| Compound | Space group | System | Functional | Result | expt. |
|---|---|---|---|---|---|
| ordered Na0.8Li0.2F | I4/mmm | - | DFT (r2SCAN) | formation energy -3.0 eV per atom | - |
| trigonal tellurium | P3_121 | +1% isotropic strain within the (0001) plane | DFT-LDA | volume 31 Å³ per atom | unstrained Te (P3121): volume = 33.99 Å³/atom (diffraction) |